Crystal, Symmetry, Functional, Static relative permittivity, measured
Cu2As3P, P-1, r²SCAN, 19.0, -
K2I3Br, C2/m, r2SCAN+rVV10, 6.0, -
KGe5As5P2, Pmc21, r2SCAN+rVV10, 9.1, -
LaTaON2, Pmc21, r²SCAN, 103.0, "LaTaON2 (alloy, C2/m): static permittivity 200"
Th(SO4)2, P4/nnc, r²SCAN, 9.7, -
Na4LiMg2AlF12, P21, r²SCAN, 7.1, -
RbNa2BN2, Immm, r²SCAN, 12.0, -
BeAlF5, Cmc21, r2SCAN+rVV10, 3.7, -
TlAgHfTe3, P21/m, r²SCAN, 27.7, -
La2SiO4I2, P21/c, r2SCAN+D4, 11.1, -
BiBr3, C2/m, r2SCAN+rVV10, 11.6, -
TiNF, Pbcm, r2SCAN+rVV10, 37.3, -